Computed values

Task: estimate the PET-OMat-S (machine-learned potential) result for Mn2V2O7 in C2/c.
Answer: volume 15 Å³/atom
In experiments on Mn2V2O7 (C2/m), the volume is 12.85 Å³/atom (diffraction).

Q: What does HSE06+BSE give for C$_{2}$H$_{12}$Ga$_{2}$N$_{2}$ in P2$_{1}$/c (sheared by +1.5% between the [001] and [010] axes)?
A: The binding energy of the lowest direct exciton is 1.275 eV, the energy of the lowest bright exciton is 4.969 eV and the refractive index at 589 nm with excitons is 1.832.

Q: What does MACE-MPA-0 (machine-learned potential) give for Sc$_{3}$PtNi$_{2}$ in P4/mmm?
A: The elastic constant C44 is 44.10 GPa, the Poisson's ratio (Hill average) is 0.331, the longitudinal speed of sound in a polycrystal is 4.833 km/s, the transverse speed of sound in a polycrystal is 2.431 km/s and the elastic Debye temperature is 318.0 K.

Task: estimate the PBEsol result for CoFe in Cmme.
Answer: theoretical band gap 0.0 eV
Experimentally, CoFe (phase not stated) has a band gap of 0 eV (metallic, no gap).

Task: estimate the v2-sregTM result for hexagonal TaSi$_{2}$ (biaxially strained by +1.5% in the (0001) plane, cell otherwise fixed).
Answer: density of states within about 0.2 eV of the Fermi level 0.340 states/eV per atom

Task: estimate the HSE06 result for ZrVPt$_{2}$Se$_{8}$ in P2/m.
Answer: density of states within about 0.4 eV of the Fermi level 0.244 states/eV per atom, spin polarisation near the Fermi level 33.21 % and largest spin moment on one atom 1.799 μB

Task: estimate the LDA result for WIr in Cmmm (sheared by +4.5% between the [001] and [100] axes).
Answer: density of states within about 0.2 eV of the Fermi level 0.741 states/eV per atom and mean Fermi velocity 4.065 10⁵ m/s

Q: What does PET-MAD-S 1.6+D3(BJ) (machine-learned potential) give for SbSeI in Pnma ((001) biaxial strain, ε = +2.25%)?
A: The energy relative to the unstrained cell is 3.443 meV/atom and the mean in-plane stress, positive in tension is 0.744 GPa.

Task: estimate the MGGAC result for Al$_{2}$GaSe$_{3}$ in C2/m.
Answer: theoretical smallest direct gap 2.906 eV

Q: What does HSE06 give for ZnSnP$_{14}$ in Pnma (uniaxial strain ∥ [010]: -3%)?
A: The volume is 21 Å³/atom.

Q: What does HSE06 give for ScCr$_{2}$AlO$_{6}$ in R3?
A: The formation energy is -2.9 eV/atom.

Q: What does HSE06 give for Sc$_{3}$GaO in Pmmm?
A: The volume is 17 Å³/atom.

Q: What does PBEsol+U give for Cu$_{2}$HgSiSSe$_{3}$ in Cm?
A: The hole mass (harmonic mean over directions) is 0.190 m_e.

Q: What does LDA give for BaCe$_{4}$Y$_{4}$ in I4/mmm?
A: The density of states within about 0.2 eV of the Fermi level is 2.622 states/eV per atom.

Task: estimate the TASK result for MgZn$_{2}$Se$_{2}$Te in P3m1.
Answer: hole mass (harmonic mean over directions) 0.443 m_e

Q: What does optB88-vdW give for Zr6GeSb in Pm-3?
A: The density of states within about 0.2 eV of the Fermi level is 1.311 states/eV per atom.

Q: What does PBEsol give for NiCrSb2 in P63/mmc (on the lattice of NiWSb2)?
A: The density of states within about 0.2 eV of the Fermi level is 0.745 states/eV per atom, the spin polarisation near the Fermi level is -8.93 %, the shear modulus (Hill average) is 39.80 GPa, the Young's modulus (Hill average) is 100.2 GPa, the elastic constant C11 is 100.6 GPa and the elastic constant C12 is 44.54 GPa.

Task: estimate the BEEF-vdW result for PdSe in P63/mmc.
Answer: volume 19 Å³/atom
As measured, PdSe (P42/mbc) has a volume of 19.50 Å³/atom (153 K, diffraction).

Task: estimate the PBEsol result for Nb$_{2}$P$_{3}$ in Cmcm.
Answer: formation energy -0.6 eV/atom

Q: What does r2SCAN give for BaLi$_{4}$Y$_{4}$ in I4/mmm?
A: The density of states within about 0.2 eV of the Fermi level is 1.004 states/eV per atom, the elastic constant C11 is 47.94 GPa, the elastic constant C12 is 1.64 GPa, the elastic constant C13 is 11.06 GPa, the elastic constant C33 is 43.18 GPa and the elastic constant C44 is 10.16 GPa.

Task: estimate the OFR2 result for Sr3Fe3Si2NbO14 in P321 (spins up-up-down).
Answer: energy relative to the parallel start -54.77 meV per Fe atom

Task: estimate the HSE06 result for MgSnAs$_{2}$ in Cm.
Answer: theoretical band gap 0.0 eV

Task: estimate the HSE06+BSE result for ThZrTiO$_{6}$ in Cm (uniaxial strain ∥ [100]: +1.6%) (remark: doubtful).
Answer: binding energy of the lowest direct exciton 0.918 eV, energy of the lowest bright exciton 4.214 eV and refractive index at 589 nm with excitons 2.217

Q: What does r2SCAN give for ordered ZrPtSn$_{0.25}$Ge$_{0.25}$Si$_{0.5}$ in Pm?
A: The hole mass (harmonic mean over directions) is 0.465 m_e.

Q: What does MACE-MPA-0 (machine-learned potential) give for MgSn$_{3}$Se$_{3}$Te in Pmm2?
A: The lowest optical phonon at the zone centre (negative if imaginary) is -95.99 cm⁻¹.

Task: estimate the PBEsol result for RbErS$_{2}$ in R$\bar{3}$m.
Answer: lattice constant a 4.005 Å, lattice constant c 22.56 Å, density 5.036 g/cm³, mean distance to the nearest neighbour 2.861 Å, shortest distance from Rb to its first shell of neighbours 3.280 Å and longest distance from Rb to its first shell of neighbours 3.280 Å
Experiment gives it a = 4.026, c = 22.802 Å (293 K, diffraction).

Q: What does LAK give for Ta$_{3}$Ti$_{5}$ in R32?
A: The density of states within about 0.2 eV of the Fermi level is 1.331 states/eV per atom.

Task: estimate the PBEsol result for WSiC$_{2}$ in P6$_{3}$mc (with the lattice vectors of TiSiC$_{2}$).
Answer: theoretical band gap 0.0 eV

Task: estimate the PBEsol+D3(BJ) result for CsCdCO$_{3}$F in P$\bar{6}$m2.
Answer: mean electron effective mass 0.38 m_e

Task: estimate the r2SCAN result for Pt$_{2}$Cu$_{3}$ in I4/mmm.
Answer: volume 13 Å³/atom

Task: estimate the PBEsol result for WAlS$_{4}$ in Pmmm.
Answer: theoretical band gap 0.0 eV

Task: estimate the PBE0 result for Ne in P6$_{3}$/mmc (at 1.5 GPa).
Answer: theoretical smallest direct gap 15.75 eV
In the lab, Ne (solid, Fm-3m) at ambient pressure shows a band gap of 21.4 eV (single crystal).